Calculated properties

At the r2SCAN meta-GGA level, GdNiGeH2 (#194) (remark: the magnetic order is undecided) shows a highest magnetic moment on any atom of 6.92 μ_B, a volume magnetization μ_0M of 0.00 T, an abs(P(E_F)) of 0.0 % and an energy advantage of parallel spin alignment over the best alternative arrangement of -2 meV per magnetic atom.

Measurements on Ca2CuO3 (Immm) find an ordered moment of 0.09 μB (quasi one-dimensional corner-sharing Cu-O chain structure, single crystal, for Cu, zero-field muon spin relaxation). According to rev-vdW-DF2, Ca2CuO3 (#71) has a highest magnetic moment on any atom of 0.24 μ_B, a volume magnetization μ_0M of 0.00 T and an energy advantage of parallel spin alignment over the best alternative arrangement of -9.7 meV per magnetic atom.

According to r2SCAN meta-GGA, CoRh2Zn (#119) (remark: the magnetic order is undecided) has a highest magnetic moment on any atom of 2.13 μ_B, a volume magnetization μ_0M of 0.70 T, an abs(P(E_F)) of 45 % and an energy advantage of parallel spin alignment over the best alternative arrangement of 4 meV per magnetic atom.

At the r2SCAN meta-GGA level, VNiSb (#216) shows a highest magnetic moment on any atom of 1.91 μ_B, a volume magnetization μ_0M of 0.46 T, an abs(P(E_F)) of 100 % and an energy advantage of parallel spin alignment over the best alternative arrangement of 41 meV per magnetic atom.

At the r2SCAN+rVV10 level, LaGe (#63) shows a highest magnetic moment on any atom of 0.12 μ_B, a volume magnetization μ_0M of 0.08 T, an abs(P(E_F)) of 19 % and an energy advantage of parallel spin alignment over the best alternative arrangement of 8 meV per magnetic atom.

At the r2SCAN meta-GGA level, Fe3Al2Ge3 (#2) shows a highest magnetic moment on any atom of 1.54 μ_B, a volume magnetization μ_0M of 0.00 T, an abs(P(E_F)) of 0.0 % and an energy advantage of parallel spin alignment over the best alternative arrangement of -44.3 meV per magnetic atom.

According to r2SCAN meta-GGA, Sr2Ca6P (#225) has a highest magnetic moment on any atom of 0.07 μ_B, a volume magnetization μ_0M of 0.04 T and an abs(P(E_F)) of 68 %.

At the r2SCAN meta-GGA level, Ac3As (#187) shows a highest magnetic moment on any atom of 0.15 μ_B, a volume magnetization μ_0M of 0.00 T, an abs(P(E_F)) of 0.0 % and an energy advantage of parallel spin alignment over the best alternative arrangement of -51 meV per magnetic atom.

According to r2SCAN+rVV10, KTa3S6 (#189) has a highest magnetic moment on any atom of 0.08 μ_B, a volume magnetization μ_0M of 0.03 T and an abs(P(E_F)) of 21 %.

At the r2SCAN meta-GGA level, LaY (#123) shows a highest magnetic moment on any atom of 0.49 μ_B, a volume magnetization μ_0M of 0.00 T, an abs(P(E_F)) of 0.0 % and an energy advantage of parallel spin alignment over the best alternative arrangement of -6 meV per magnetic atom.

According to r2SCAN meta-GGA, MgCoGa (#129) (remark: the magnetic order is undecided) has a highest magnetic moment on any atom of 0.63 μ_B, a volume magnetization μ_0M of 0.00 T, an abs(P(E_F)) of 0.0 % and an energy advantage of parallel spin alignment over the best alternative arrangement of -1.7 meV per magnetic atom.

According to r2SCAN meta-GGA, Ac3Hf2N6 (#139) (remark: the magnetic order is undecided) has a highest magnetic moment on any atom of 0.23 μ_B, a volume magnetization μ_0M of 0.06 T, an abs(P(E_F)) of 91 % and an energy advantage of parallel spin alignment over the best alternative arrangement of 0.1 meV per magnetic atom.

In experiments on Fe3Si (Cu2MnAl type, Fm-3m), the ordered moment is 2.15 μB (for Fe, Fe II site). In experiments on Fe3Si (Fm-3m), the saturation magnetisation is 1.24 T. According to r2SCAN meta-GGA, Fe3Si (#194) has a highest magnetic moment on any atom of 2.51 μ_B, a volume magnetization μ_0M of 1.82 T, an abs(P(E_F)) of 17 % and an energy advantage of parallel spin alignment over the best alternative arrangement of 51 meV per magnetic atom.

According to r2SCAN+rVV10, NaCuMnS2 (#156) has a highest magnetic moment on any atom of 4.02 μ_B, a volume magnetization μ_0M of 0.00 T and an energy advantage of parallel spin alignment over the best alternative arrangement of -124 meV per magnetic atom.

According to r2SCAN meta-GGA, CrNiB2 (#38) has a highest magnetic moment on any atom of 0.57 μ_B, a volume magnetization μ_0M of 0.22 T, an abs(P(E_F)) of 23 % and an energy advantage of parallel spin alignment over the best alternative arrangement of 9.7 meV per magnetic atom.

At the r2SCAN meta-GGA level, CsPd2As2 (#123) (remark: the magnetic order is undecided) shows a highest magnetic moment on any atom of 0.14 μ_B, a volume magnetization μ_0M of 0.00 T, an abs(P(E_F)) of 0.0 % and an energy advantage of parallel spin alignment over the best alternative arrangement of -1 meV per magnetic atom.

According to r2SCAN meta-GGA, Hf2PS (#187) has a highest magnetic moment on any atom of 0.12 μ_B, a volume magnetization μ_0M of 0.11 T, an abs(P(E_F)) of 66 % and an energy advantage of parallel spin alignment over the best alternative arrangement of 6 meV per magnetic atom.

At the r2SCAN meta-GGA level, Gd3Co7Ni2B6 (#65) (remark: the magnetic order is undecided) shows a highest magnetic moment on any atom of 7.10 μ_B, a volume magnetization μ_0M of 1.18 T and an abs(P(E_F)) of 5 %.

According to r2SCAN meta-GGA, ThFe5 (P6/mmm) has a highest magnetic moment on any atom of 2.69 μ_B, a volume magnetization μ_0M of 1.47 T, an abs(P(E_F)) of 59 % and an energy advantage of parallel spin alignment over the best alternative arrangement of 132 meV per magnetic atom.

At the r2SCAN+rVV10 level, Cs3Nb2Br9 (#194) shows a highest magnetic moment on any atom of 0.60 μ_B, a volume magnetization μ_0M of 0.00 T and an energy advantage of parallel spin alignment over the best alternative arrangement of -7 meV per magnetic atom.

According to r2SCAN+rVV10, Mn3SeS2 (#71) has a highest magnetic moment on any atom of 4.30 μ_B, a volume magnetization μ_0M of 0.00 T and an energy advantage of parallel spin alignment over the best alternative arrangement of -117 meV per magnetic atom.

At the r2SCAN meta-GGA level, LuMnFe2Be2 (#65) shows a highest magnetic moment on any atom of 3.09 μ_B, a volume magnetization μ_0M of 1.01 T, an abs(P(E_F)) of 40 % and an energy advantage of parallel spin alignment over the best alternative arrangement of 52 meV per magnetic atom.

At the r2SCAN+U+rVV10 level, Cs2MnVBr6 (#225) shows a highest magnetic moment on any atom of 4.55 μ_B, a volume magnetization μ_0M of 0.31 T and an energy advantage of parallel spin alignment over the best alternative arrangement of 5 meV per magnetic atom.

At the r2SCAN meta-GGA level, Ni3Sb (#139) shows a highest magnetic moment on any atom of 0.18 μ_B, a volume magnetization μ_0M of 0.00 T and an abs(P(E_F)) of 5 %.

At the r2SCAN+U level, ZnFe6O7 (#5) shows a highest magnetic moment on any atom of 3.42 μ_B, a volume magnetization μ_0M of 0.00 T and an energy advantage of parallel spin alignment over the best alternative arrangement of -42 meV per magnetic atom.

At the r2SCAN+rVV10 level, K2NiP (P21/m) (remark: the magnetic order is undecided) shows a highest magnetic moment on any atom of 0.24 μ_B, a volume magnetization μ_0M of 0.00 T, an abs(P(E_F)) of 0.0 % and an energy advantage of parallel spin alignment over the best alternative arrangement of -1.8 meV per magnetic atom.

Measurements on MnO (rocksalt with rhombohedral distortion below the Neel temperature, Fm-3m) find an ordered moment of 4.892 μB (for Mn). At the r2SCAN+U level, wurtzite MnO (P63mc) shows a highest magnetic moment on any atom of 4.01 μ_B, a volume magnetization μ_0M of 0.00 T and an energy advantage of parallel spin alignment over the best alternative arrangement of -139 meV per magnetic atom.

At the r2SCAN+rVV10 level, KCrTe3 (#63) (remark: the magnetic order is undecided) shows a highest magnetic moment on any atom of 3.07 μ_B, a volume magnetization μ_0M of 0.22 T, an abs(P(E_F)) of 78 % and an energy advantage of parallel spin alignment over the best alternative arrangement of 0.0 meV per magnetic atom.

Experiment gives YFe2 (Fd-3m) an ordered moment of 1.77 μB (cubic, for Fe, from net magnetization and neutron Y moment) and a saturation moment per atom of 0.967 μB (0 K). According to r2SCAN meta-GGA, C15 YFe2 (#227) has a highest magnetic moment on any atom of 2.58 μ_B, a volume magnetization μ_0M of 0.86 T, an abs(P(E_F)) of 75 % and an energy advantage of parallel spin alignment over the best alternative arrangement of 54 meV per magnetic atom.

At the DFT (PBE) level, Cr3PtN (#221) shows a highest magnetic moment on any atom of 1.64 μ_B, a volume magnetization μ_0M of 0.22 T, an abs(P(E_F)) of 11 % and an energy advantage of parallel spin alignment over the best alternative arrangement of -97 meV per magnetic atom.

According to r2SCAN meta-GGA, NaTcO3 (#221) has a highest magnetic moment on any atom of 0.56 μ_B, a volume magnetization μ_0M of 0.00 T, an abs(P(E_F)) of 0.0 % and an energy advantage of parallel spin alignment over the best alternative arrangement of -28 meV per magnetic atom.

At the r2SCAN meta-GGA level, A15 Ti3Ir (Pm-3n) (remark: the magnetic order is undecided) shows a highest magnetic moment on any atom of 0.34 μ_B and an abs(P(E_F)) of 0.0 %.